Computed values

Q: What does DFT-PBEsol give for Rb2ZrF6 in Fm-3m?
A: The static dielectric constant κ is 11.2.

Task: estimate the DFT-r2SCAN result for Ga4Pb3MgO10 in P1, no. 1.
Answer: cell volume per atom 14.7 A^3/atom

Task: estimate the r²SCANh result for TlBiSe3 in R3m, no. 160 (at the lattice parameters of BiInSe3).
Answer: calculated bandgap energy 0.70 eV

Task: estimate the DFT-PBEsol result for ZrBa2GeO6 in P4/mmm, no. 123.
Answer: calculated direct gap Eg,dir 2.054 eV

Q: What does SOGGA11 give for GaZn2MgSr in Imm2, no. 44?
A: The enthalpy of formation is -0.32 eV/atom.

Q: What does DFT-HSE06 give for BiLa3O3 in C2/m, no. 12?
A: The calculated direct gap Eg,dir is 1.267 eV.

Task: estimate the PBEsol+D3(BJ) result for MgCa3C6 in Pm, no. 6.
Answer: conduction-band effective mass 0.81 m₀

Task: estimate the DFT-PBEsol result for ordered In0.5Al0.25Ga0.25Se in P1, no. 1 ((001) biaxial strain, ε = -1.6%).
Answer: a-axis length 6.067 Å, b-axis length 6.179 Å, length of lattice vector c 6.897 Å, density ρ 5.265 g/cm3, average nearest-neighbour interatomic distance 2.560 Å and shortest center-to-vertex distance in the Ga coordination polyhedron 2.409 Å

Q: What does DFT-r2SCAN give for La3NOS2 in C2/m, no. 12?
A: The enthalpy of formation is -2.67 eV/atom.

Q: What does Stillinger-Weber (force field) give for wurtzite CdTe in P63mc (at 8 GPa)?
A: The cell volume per atom is 27.8 A^3/atom.
Measurements on CdTe (F-43m) at ambient pressure find a volume of 34.01 Å³/atom (diffraction).

Q: What does DFT-PBEsol give for AgKO2 in C2/c, no. 15 (remark: without LO-TO splitting)?
A: The highest-frequency Γ mode without LO–TO splitting is 590 cm^-1.

Task: estimate the optB88-vdW result for MgCaSrAsP in Cmc21, no. 36.
Answer: mixing enthalpy with respect to Cmc21 SrCaMgP2 and Cmc21 SrCaMgAs2 -0.546 meV per atom

Task: estimate the DFT-r2SCAN result for Cu2CdSiS2Te2 in C2 (-1% uniaxial strain along [001]) (remark: without LO-TO splitting).
Answer: highest-frequency Γ mode without LO–TO splitting 465 cm^-1

Q: What does PET-OMat-S (machine-learned potential) give for AlCuRu2 in Fm-3m, no. 225?
A: The arithmetic mean of the Voigt and Reuss shear moduli is 75.12 GPa, the isotropic Young's modulus in the Voigt–Reuss–Hill (VRH) scheme is 200.3 GPa, the νH is 0.333, the vL (polycrystal) is 5.731 km s⁻¹, the S-wave velocity of the polycrystalline material is 2.866 km s⁻¹ and the elastic Debye temperature θD is 404.2 K.

Task: estimate the DFT (LDA) result for Rb2CdZrO4 in I-4.
Answer: cell volume per atom 18.8 A^3/atom

Q: What does DFT-PBEsol give for Mg2CdZnTe4 in Cm (+1.5% uniaxial strain along [010])?
A: The E_strained − E_unstrained is 0.872 meV per atom and the uniaxial stress (tension positive) is 0.576 GPa.

Q: What does DFT-HSE06 give for ordered BaS0.25Se0.75 in Cmmm, no. 65 ((100) biaxial strain, ε = -1.2%)?
A: The calculated direct gap Eg,dir is 2.829 eV.

Task: estimate the DFT (LDA) result for Cr3Si in Fm-3m, no. 225.
Answer: enthalpy of formation -0.17 eV/atom
In experiments on Cr3Si (Pm-3n), the formation enthalpy is -30 kcal/mol (298 K).

Task: estimate the MACE-MPA-0 (machine-learned potential) result for ordered VNi2Al1.5Ga1.5 in I4/mmm, no. 139.
Answer: enthalpy of formation -0.41 eV/atom

Q: What does DFT-HSE06 give for BaNi3Cu2 in P6/mmm?
A: The mean density of states in a window of roughly ±0.2 eV centred on EF is 0.334 states/eV per atom, the arithmetic mean of the Voigt and Reuss shear moduli is 43.04 GPa, the isotropic Young's modulus in the Voigt–Reuss–Hill (VRH) scheme is 112.0 GPa, the C11 is 139.8 GPa, the C12 is 70.05 GPa and the C13 is 60.41 GPa.

Task: estimate the BEEF-vdW result for PtNb in P4/mmm, no. 123 (at the lattice parameters of NbRh).
Answer: lowest zone-center optical phonon frequency (negative if imaginary) 157.1 cm^-1

Task: estimate the TPSS result for Hf3SnCGe3 in P3m1, no. 156 (remark: doubtful: it includes the strain energy of another functional's geometry).
Answer: enthalpy of formation 0.51 eV/atom

Q: What does TPSS give for NbVW in P-3m1 (remark: doubtful: it includes the strain energy of another functional's geometry)?
A: The mixing enthalpy with respect to P-3m1 V2W and P-3m1 Nb2W is 29.72 meV per atom.

Task: estimate the DFT-PBEsol result for MgLuNO in P4/mmm, no. 123 ((110) biaxial strain, ε = +2%).
Answer: lowest zone-center optical phonon frequency (negative if imaginary) 86.58 cm^-1